Formula; Space group; Case; experiment; Theory; Remark; Result
NaGdCuGe24Si32P5; No. 1; -; -; r²SCAN; -; volume 21.0 Å³/atom
Zr10C9; No. 15; -; -; r²SCAN; -; "density 6.46 g/cm³; energy above competing phases 0 meV/atom; cohesive energy 7.59 eV/atom; states at Fermi level 0.22 per eV per atom"
MgZnSe4; No. 14; -; -; G0W0 with spin-orbit coupling; -; computed band gap 2.22 eV
LaSi2; P42/mmc; (111) surface; -; r²SCAN; -; surface energy 0.79 J/m2
TaMoC; No. 157; -; -; r²SCAN; -; net moment 0.00 μB/atom
zincblende AlN; -; (331) slab; -; r²SCAN; may be polar; surface energy 3.30 J/m2
Hg2CdZnSe4; No. 121; -; -; HSE; -; volume 27.6 Å³/atom
RbMgBO3; No. 14; -; -; HSE; -; computed band gap 5.84 eV
CuInGaO4; No. 10; -; -; HSE; -; "largest atomic moment 0.76 μB; magnetisation 0.00 T; lead of parallel spins over the best other order -1 meV per magnetic atom"
CuGaO2; No. 122; -; CuGaO2 (delafossite): optical gap 3.6 eV (direct absorption edge); HSE06+D3; -; computed band gap 0.53 eV
Na3Sr2SbO6; No. 70; -; -; r²SCAN; -; energy of formation -2.22 eV/atom
2H-MoTe2; P63/mmc; -; bulk modulus 39.4 GPa (by x-ray diffraction under pressure, on a powder); r2SCAN+rVV10; -; bulk modulus 37 GPa
TlLuSe2; No. 166; -; -; HSE06+D3; -; net moment 0.00 μB/atom
Zn3Al4O9; C2/c; -; -; HSE; -; energy of formation -2.39 eV/atom
NaMo2O4F5; C2; -; -; HSE06+D3; -; volume 15.3 Å³/atom
SnGe2Si; No. 146; -; -; HSE; -; "computed least direct gap 0.29 eV; computed band gap with spin-orbit coupling 0.19 eV; density 5.06 g/cm³; energy above competing phases 262 meV/atom"